Calculated properties

| compound | space group | case | method | remark | result | lab value |
|---|---|---|---|---|---|---|
| PtTiGeSi | P4mm | - | GGA-PBEsol | - | DOS within ~0.2 eV of EF 0.704 states/eV per atom; Fermi velocity averaged over the Fermi surface 4.057 10⁵ m/s; VRH shear modulus G 48.79 GPa; Young's modulus (Voigt–Reuss–Hill average) 132.7 GPa; single-crystal elastic constant C11 168.1 GPa; single-crystal elastic constant C12 151.0 GPa | - |
| monoclinic fergusonite LuNbO4 | - | under biaxial strain of +4.5% in the (001) plane | GGA-PBEsol | - | strong-absorption onset (α = 10 μm⁻¹) 4.277 eV; reflectivity R(λ = 589 nm) 16.28 %; RI at 589 nm 2.353; absorption index k at 589 nm 0.000; RI at 193 nm 2.627 | - |
| alpha-CsPbCl3 | - | under biaxial strain of -0.5% in the (001) plane | vdW-DF-C09 | - | volume per atom 35.1 Å^3/atom | unstrained CsPbCl3 (Pm-3m): volume = 35.22 Å³/atom (diffraction) |
| cubic BaTiO3 | - | under 4 GPa pressure | GGA-PBEsol | - | volume per atom 12.4 Å^3/atom | BaTiO3 (Pm-3m) at ambient pressure: volume = 12.86 Å³/atom (diffraction) |
| rhombohedral In5Ga2N7 | R3m | - | MACE-MPA-0 (machine-learned potential) | - | lowest zone-center optical phonon frequency (negative if imaginary) 40.40 1/cm | - |
| trigonal Cs2MnF6 | P-3m1 | under biaxial strain of +2% in the (0001) plane | mBEEF | doubtful | electron effective mass m* 6.19 m_e | - |
| Fe6PtPd | C2/m | P4/mmm order | HSE | - | DOS within ~0.4 eV of EF 0.333 states/eV per atom; spin polarization ratio near the Fermi energy -52.18 %; max. atomic spin moment ms 3.222 μ_B | - |
| GdOH | R-3m | +3% biaxial strain in the (0001) plane, other dimensions held | mTASK | - | magnetic moment per atom 2.33 Bohr magnetons per atom | - |
| hexagonal MoCu3Co2 | P-6m2 | - | GGA-PBEsol | - | DOS within ~0.2 eV of EF 0.993 states/eV per atom; spin polarization ratio near the Fermi energy -46.98 %; max. atomic spin moment ms 1.647 μ_B; orbital moment m_orb of the most strongly magnetic element 0.075 μ_B | - |
| rhombohedral LaFeO3 | R-3c | uniaxially strained by +2% along [11-20], zero transverse strain | PBEsol+DMFT | doubtful: the cells may differ in a second way, such as a distortion that only some of them made, so their differences needn't come from the stated change | computed bandgap 2.79 eV | - |
| monoclinic Fe3CoMn2 | C2/m | under biaxial strain of +0.8% in the (001) plane | r²SCAN | - | DOS within ~0.2 eV of EF 1.082 states/eV per atom; spin polarization ratio near the Fermi energy -11.12 %; max. atomic spin moment ms 2.950 μ_B | - |
| anti-CdI2-type Ti2O | P-3m1 | - | r²SCAN+rVV10 | - | DOS within ~0.2 eV of EF 0.319 states/eV per atom; Fermi velocity averaged over the Fermi surface 4.274 10⁵ m/s | - |